Q: What does r²SCAN give for Rh5Au4 [I4/mmm]?
A: The volume per atom is 15.5 Å3/atom.

Task: estimate the MACE-MPA-0 (machine-learned potential) result for Pt3In [I4/mmm].
Answer: volume per atom 16.6 Å3/atom
Measurements on Pt3In (Pm-3m) find a volume of 15.86 Å³/atom (diffraction).

Task: estimate the GGA-PBEsol result for Al4BAs3Sb2 [R3m].
Answer: volume per atom 23.5 Å3/atom

Task: estimate the SevenNet-0 (machine-learned potential) result for CuAu2BiIn [P3m1].
Answer: volume per atom 21.8 Å3/atom

Q: What does WC give for AgSn4 [Ccce]?
A: The volume per atom is 25.6 Å3/atom.

Task: estimate the GGA-PBEsol result for Zr4InSiC2 [P-6m2].
Answer: volume per atom 16.9 Å3/atom

Q: What does EAM (force field) give for ZrTiPd [I4mm] (remark: doubtful: it relaxed to a cell whose proportions differ from the given one's by over 8%)?
A: The volume per atom is 18.9 Å3/atom.

Q: What does r²SCAN+D3(BJ) give for Bi4Sb2S3 [P-3m1]?
A: The volume per atom is 28.4 Å3/atom.

Task: estimate the GFN1-xTB (tight binding) result for Pt7Sb [Fm-3m].
Answer: volume per atom 15.8 Å3/atom

Task: estimate the r²SCAN+rVV10 result for Mg3Sn2ZnO6 [Pm].
Answer: volume per atom 12.6 Å3/atom

Task: estimate the vdW-DF result for Hf2SnS4Se2 [P-3m1].
Answer: volume per atom 25.9 Å3/atom

Q: What does r²SCAN give for Ba4AsSbBr2 [P2/m]?
A: The volume per atom is 40.9 Å3/atom.

Task: estimate the r²SCAN+SOC result for Sc3Pt2Ga [P4/mmm].
Answer: volume per atom 18.0 Å3/atom

Q: What does GGA-PBEsol give for Ba4Zr3PbO12 [Im-3m] (+0.8% [111] uniaxial strain)?
A: The volume per atom is 14.9 Å3/atom.

Q: What does HSE12 give for Rb2AlH5 [P4/mmm]?
A: The volume per atom is 17.3 Å3/atom.

Q: What does BEEF-vdW give for glaserite-type K3LuV2O8?
A: The volume per atom is 17.0 Å3/atom.
As measured, it has a volume of 16.07 Å³/atom (293 K, diffraction).